With PBEsol, we obtain for BaPtInGe2 [I4mm] a volume of 22.9 Å³/atom.

Calculations on DyCuOSe [P4/nmm] with r2SCAN yield a volume of 16.5 Å³/atom.

Calculations on Co3Ni3Cu2 [Pmn2_1] (2 + 2 superlattice) with MACE-MPA-0 (machine-learned potential) yield a volume of 11.1 Å³/atom.

Calculations on AuAg2S2 [I4/mmm] with PBEsol yield a volume of 19.8 Å³/atom.

Calculations on Ag2Cd2InGa [Pm] with HSE06 (remark: doubtful: it relaxed to a cell whose proportions differ from the given one's by over 8%) yield a volume of 20.4 Å³/atom.

As measured, TiCr2 (P63/mmc) has a volume of 14.05 Å³/atom (diffraction). Calculations on alpha-TiCr2 with optB88-vdW yield a volume of 13.2 Å³/atom.

Calculations on CdSc2O [R-3m] with HISS yield a volume of 16.6 Å³/atom.

Calculations on AlB2-type NbB2 with r2SCAN yield a volume of 9.2 Å³/atom.

Experiment gives ZrAl3 (I4/mmm) a volume of 17.34 Å³/atom (diffraction). With EAM (force field), we obtain for tetragonal ZrAl3 a volume of 18.5 Å³/atom.

Calculations on LiLa2AuO2S2 [P-4m2] with vdW-DF2 yield a volume of 19.8 Å³/atom.

Calculations on Fe2PtPdSiGe [P4mm] (1 + 1 superlattice) with PBEsol yield a volume of 13.2 Å³/atom.

As measured, KZnF3 (Pm-3m) has a volume of 13.29 Å³/atom (diffraction). Calculations on cubic perovskite KZnF3 with PBEsol yield a volume of 13.3 Å³/atom.

Measurements on CoSn2 (I4/mcm) find a volume of 18.42 Å³/atom (diffraction). Calculations on CoSn2 [I4/mcm] with HISS yield a volume of 17.3 Å³/atom.

Calculations on La2Pt2CuAuZn4 [P-4m2] (1 + 1 superlattice) with PET-OMAD-S (machine-learned potential) (remark: doubtful: it relaxed to a cell whose proportions differ from the given one's by over 8%) yield a volume of 18.8 Å³/atom.

With r2SCAN, we obtain for SrNiPdGaSi [P4/nmm] (1 + 1 superlattice) a volume of 18.0 Å³/atom.

Calculations on LiYbAg2SbP [P-3m1] (2 + 2 superlattice) with PET-OMat-S (machine-learned potential) yield a volume of 19.6 Å³/atom.

With r2SCAN, we obtain for RuSiTe4 [P21/c] (1 + 1 superlattice) a volume of 25.1 Å³/atom.

Calculations on InGaNAs [P3m1] with PET-MAD-S 1.6 (machine-learned potential) yield a volume of 19.0 Å³/atom.

With r²SCAN+D4, we obtain for Cs2AuCuTe2 [C2/m] a volume of 42.8 Å³/atom.

Calculations on SrPt3C [P4mm] with r2SCAN yield a volume of 16.3 Å³/atom.

Calculations on V10PtRh [Pmma] (2 + 2 superlattice) with PET-OMat-S (machine-learned potential) yield a volume of 13.5 Å³/atom.

With SCAN, we obtain for GeSi3 [I-42d] a volume of 20.7 Å³/atom.

Calculations on antiperovskite Sr3SnO [Pm-3m] with SevenNet-0 (machine-learned potential) yield a volume of 27.7 Å³/atom.

Calculations on PdB [Pnma] with r2SCAN (remark: doubtful: it relaxed to a cell whose proportions differ from the given one's by over 8%) yield a volume of 10.7 Å³/atom.

Calculations on Mn4BC [Pbcm] (2 + 2 superlattice) with PET-OMat-S (machine-learned potential) yield a volume of 8.7 Å³/atom.

With r2SCAN, we obtain for TaSbRh6 [P4/mmm] (1 + 1 superlattice) a volume of 14.8 Å³/atom.

As measured, CdS (F-43m) has a volume of 24.81 Å³/atom (diffraction). Calculations on rock-salt CdS with CHGNet 0.3.0 (machine-learned potential) yield a volume of 20.8 Å³/atom.

Calculations on LaAg2In2 [I4/mmm] with PET-OMat-S (machine-learned potential) yield a volume of 25.3 Å³/atom.

With r2SCAN, we obtain for Nb2CrRh [P4/mmm] a volume of 15.3 Å³/atom.

In experiments on Pd2B (Pnnm), the volume is 12.47 Å³/atom (diffraction). Calculations on Pd2B [I4/mcm] with SOGGA11 yield a volume of 12.1 Å³/atom.

With BEEF-vdW, we obtain for ZrPdPtSiGe [C222] (1 + 1 superlattice) a volume of 16.9 Å³/atom.

Calculations on TaNbCo4 [F-43m] (1 + 1 superlattice) with SevenNet-0 (machine-learned potential) yield a volume of 12.8 Å³/atom.